hybrid DFT (HSE06) run on tetragonal ZnHgMg2Te4 in No. 121 finished: calculated least direct gap = 1.90 eV, calculated band gap with spin-orbit coupling = 1.61 eV
DFT (r2SCAN) run on Hf6CoAl2 in P-62m finished: magnetic moment = 0.00 μB/atom
DFT (r2SCAN) run on hexagonal AlInO3 in No. 194, (10-10) slab finished: ionization potential = 5.75 eV
r²SCAN+rVV10 run on CuIn2Se4 in I-4 finished: shear modulus = 14 GPa, Young's modulus = 37 GPa
DFT (r2SCAN) run on monoclinic FeMnSi2 in No. 4 finished: bulk modulus = 192 GPa
DFT (r2SCAN) run on orthorhombic VMg2N3 in No. 36, (100) slab finished: surface energy = 1.38 J/m2
G₀W₀@r²SCAN run on ZrTaPt6 in P63/mmc finished: lifetime of electrons at 2 eV by G0W0 = 8.0 fs, inelastic mean free path of electrons at 2 eV by G0W0 = 2.0 nm, inelastic mean free path of electrons at 5 eV by G0W0 = 0.9 nm, lifetime of holes at 2 eV by G0W0 = 12.9 fs, inelastic mean free path of holes at 2 eV by G0W0 = 3.9 nm
Meep, on r²SCAN+U with the gap of HSE06 run on FeSbO4 in Cmmm finished: wire-grid extinction ratio at 248 nm = 19.3 dB, wire-grid transmittance at 248 nm = 54 %
r²SCAN+rVV10 run on tetragonal Bi2MgLa in No. 129 finished: shear modulus = 27 GPa, Young's modulus = 69 GPa
hybrid DFT (HSE06) run on tetragonal perovskite SnTiO3 in No. 99 finished: calculated band gap = 2.32 eV [expt.: SnTiO3 (R-3): band gap 1.82 eV (powder, diffuse reflectance)]
DFT (r2SCAN) run on orthorhombic Ti2ZrO in No. 65 finished: phonon-limited resistivity at 300 K along the best direction in r2SCAN, with any correction for spin-orbit coupling = 20.73 μΩ cm
Boltzmann equation in r²SCAN run on orthorhombic Pr2SeS2 in No. 62, temperature: 300 finished: mean lattice thermal conductivity in r2SCAN at 300 K = 3.12 W/(m K), lattice thermal conductivity in its worst direction at 300 K by the Boltzmann equation in r2SCAN = 2.39 W/(m K), ratio of the best direction's lattice thermal conductivity to the worst's at 300 K by the Boltzmann equation in r2SCAN = 1.72, mean width of the phonons, as a share of their frequency, at 300 K by the Boltzmann equation in r2SCAN = 1.62 %, share of the lattice thermal conductivity that is tunnelling between modes at 300 K by the Boltzmann equation in r2SCAN = 6.19 %